First-principles data

Calculations on ZnZr3C2 [P63/mmc] with r²SCAN yield an average volume per atom of 15.8 Å3/atom.
Calculations on CuZnO₂ [P3m1] with LDA yield an average volume per atom of 11.0 Å3/atom.
Calculations on SrCaPd₂Al₄Si₂ [C2] with r²SCAN yield an average volume per atom of 19.1 Å3/atom.
Calculations on Sr₉Cd₄Bi₉ [Pbam] (+2% biaxial strain parallel to (010)) with HISS yield an average volume per atom of 35.9 Å3/atom.
With MS2, we obtain for Ti₂PSn [P6₃/mmc] an average volume per atom of 17.8 Å3/atom.
With MACE-MPA-0 (machine-learned potential), we obtain for Zr₅Ni₄Al [P4/m] a G_H of 26.79 GPa, a Young's modulus (Voigt–Reuss–Hill average) of 74.73 GPa, an elastic constant C11 of 135.8 GPa, an elastic constant C12 of 114.0 GPa, an elastic constant C13 of 103.3 GPa and an elastic constant C33 of 153.1 GPa.
With vdW-DF2, we obtain for TlNbO₄ [P2/c] (remark: doubtful) a direction-averaged hole mass m_h (harmonic mean) of 1.660 m₀.
With rev-vdW-DF2, we obtain for LiYO₂ [P4/nmm] a softest optical mode frequency at q = 0 (negative if unstable) of 20.70 1/cm, an absorption edge at α = 10 μm⁻¹ of 4.959 eV, a power reflection coefficient at 589 nm of 12.10 %, an optical constant n at 589 nm of 2.067, a k at 589 nm of 0.015 and an optical constant n at 193 nm of 2.397.
Calculations on Fe₂Ag₃Ge [P6₃/mmc] with PBEsol+DMFT yield a maximum PM-phase persistent d-shell moment of 2.851 μB and a largest instantaneous d-shell magnetic moment of 2.919 μB.
Calculations on Mo₂VN [P6₃/mmc] with GGA-PBEsol yield a D_calc of 8.440 g/cc, an average nearest-neighbor distance ⟨d_NN⟩ of 2.250 angstrom, a lattice parameter a of 2.947 angstrom, a unit-cell edge length c of 13.44 angstrom and a ⟨d⟩ from the V site to its 12 NNs of 2.847 angstrom.
Calculations on Au₄Hf₂Se₅S [Pm] with GGA-PBEsol yield an E_form of -0.55 eV atom⁻¹.
Calculations on CH₈N₄O₄S [P1̄] with optB88-vdW yield a calculated E_g (direct) of 5.313 eV.
Calculations on Ni₂In [Cmcm] ([100] axis strained uniaxially by +1.5%) with GGA-PBEsol yield an average volume per atom of 13.4 Å3/atom. Experiment gives unstrained Ni2In (P63/mmc) a volume of 13.56 Å³/atom (diffraction).
Calculations on Pt₂Cu₃Al₂ [R3m] with EAM (force field) (remark: doubtful: it relaxed to a cell whose proportions differ from the given one's by over 8%; without LO-TO splitting) yield a top zone-centre optical mode of 282 1/cm.
Calculations on TiSHCl [R3m] with HSE06+BSE yield a median energy of optical excitations of 4.257 eV.
Calculations on Ca₅Au₂ [C2/c] ([010] axis strained uniaxially by -2.4%) with WC yield a density of electronic states g(E) within roughly 0.4 eV on either side of the Fermi level of 0.809 states/eV per atom.
Calculations on HfZr2SiC4 [P3m1] (at 5 GPa) with r²SCAN (remark: doubtful) yield a direction-averaged hole mass m_h (harmonic mean) of 1.149 m₀.
Calculations on Ru₂CoPt₄Cu [P4/mmm] with HISS yield a calculated energy band gap of 0.00 eV.
Calculations on Pd₄NiAuSn₂ [Pmmm] with HSE06 yield a calculated energy band gap of 0.00 eV.
Calculations on Zn2TeSO8 [P-4m2] with HSE06 yield an E_form of -1.24 eV atom⁻¹.
Calculations on MoCrPt6 [P4/mmm] with LDA yield a magnetic moment per atom of 0.49 μB per atom.
Calculations on Cs₅AgO₂Te [P4/mmm] with r²SCAN yield a bulk modulus K of 19 GPa.
With WC, we obtain for Sn4SO7 [R3] a calculated energy band gap of 0.19 eV.
With LDA, we obtain for NiAgAl₂ [Imm2] a calculated energy band gap of 0.00 eV.
With HSE06, we obtain for BaZn₂Bi₂ [I4/mmm] a density of electronic states g(E) within roughly 0.2 eV on either side of the Fermi level of 0.216 states/eV per atom.
With GGA-PBEsol, we obtain for FeAlGe [I4mm] (remark: without LO-TO splitting) a top zone-centre optical mode of 398 1/cm.
With r²SCAN, we obtain for Hf₃Ti₃CoSeS [P6̄] (+1.6% biaxial strain parallel to (0001)) a density of electronic states g(E) within roughly 0.2 eV on either side of the Fermi level of 0.556 states/eV per atom, a strain-induced change in total energy of 6.407 meV atom⁻¹ and an average in-plane stress (σ_xx + σ_yy)/2 (tensile > 0) of 3.536 GPa.
Calculations on TiAg₂Al [P4/mmm] with HSE06 yield an elastic constant C44 of 72.22 GPa, a max. atomic spin moment m_s of 1.128 μB, a Poisson's ratio (Voigt–Reuss–Hill average) of 0.322, a longitudinal wave velocity of the polycrystalline aggregate of 4.736 km s⁻¹, an aggregate shear-wave velocity V_S of 2.427 km s⁻¹ and a Debye temperature from elastic wave velocities of 316.0 K.
With HSE06, we obtain for GaB₂As₃ [P6₃mc] (-0.5% biaxial strain parallel to (0001)) a calculated E_g (direct) of 0.968 eV.
Calculations on Ta7Cr [R-3m] with r²SCAN yield a density of electronic states g(E) within roughly 0.2 eV on either side of the Fermi level of 1.183 states/eV per atom.
Calculations on GdLiS2 [R-3m] (on the lattice of GdInS2) with r²SCAN yield a max. atomic spin moment m_s of 6.771 μB.
Calculations on VCo [P4/nmm] with MS2 yield a magnetic moment per atom of 0.58 μB per atom.